First-principles data

CeMnCuGe2 (I-4m2) | r²SCAN+SOC | magnetic moment per atom: 0.93 Bohr magnetons per atom
L12 Ni3Ge, lattice parameters set to Mn3Ge values | PBEsol | near-Fermi-level density of states (DOS, window half-width ≈ 0.2 eV): 0.640 states/eV per atom | mean carrier speed at the Fermi energy: 1.362 10⁵ m/s | G_Hill: 79.59 GPa | Young's modulus E in the Hill approximation: 205.3 GPa | C11: 244.0 GPa | C12: 122.0 GPa [measured: unstrained Ni3Ge (Pm-3m): C11 263 GPa (single crystal), C12 143 GPa (single crystal)]
Ba2PbTe3 (P-3m1) | LDA | Debye temperature from elastic constants: 179.2 K
ScGe2BiTe5 (P3m1) | rev-vdW-DF2 (remark: doubtful) | electron effective mass m*: 0.24 m0
hexagonal lanthanum oxysulfide (P-3m1), +4.5% biaxial strain parallel to (0001) | PBEsol | V/N: 20.2 Å^3/atom [measured: unstrained La2O2S (P-3m1): volume 19.70 Å³/atom (diffraction)]
CrTi2NbN4 (Cm), spins up-up-down | r2SCAN | spin polarization near the Fermi level: -0.22 % | maximum local spin moment: 2.289 μB
Ba2WCuO6 (I4/mmm), +2% biaxial strain parallel to (001) | WC (remark: doubtful: the run may have ended in a false, metastable or unconverged electronic or spin state) | near-Fermi-level density of states (DOS, window half-width ≈ 0.2 eV): 0.357 states/eV per atom | maximum local spin moment: 0.000 μB
C5H5I3GaN (P2_1/c) | HSE06+D3(BJ) (remark: doubtful) | electron effective mass m*: 8.21 m0
chalcopyrite magnesium silicon arsenide | SCAN | V/N: 23.3 Å^3/atom
BaW2O6 (P-31m) | vdW-DF2 | formation enthalpy: -2.62 eV atom⁻¹
ordered Cd0.5Hg0.5S (Pna2_1), -0.75% biaxial strain parallel to (001) | HSE06 | lattice parameter a: 7.186 angstrom | b-axis length: 8.291 angstrom | c: 6.853 angstrom | crystal density: 6.135 g/cm3 | average nearest-neighbor distance: 2.543 angstrom | smallest first-neighbour distance of mercury: 2.556 angstrom
ordered CrTa0.5Nb0.5C2 (P2/m) | r2SCAN | V/N: 10.2 Å^3/atom
ordered NbS0.5Se0.5Te (P3m1), ordering with P3m1 symmetry, 10% of pairs unlike | optPBE-vdW | near-Fermi-level density of states (DOS, window half-width ≈ 0.4 eV): 0.719 states/eV per atom
ScPt6Cd (P4/mmm), on the lattice of ScPt6Zn | HSE06 | theoretical E_gap: 0.00 eV
ScTi2MnO6 (R3) | r2SCAN | V/N: 10.9 Å^3/atom
ScPt2Zn2 (P4/mmm), lattice parameters set to LaPt2Zn2 values | PBEsol | bulk modulus B0: 78 GPa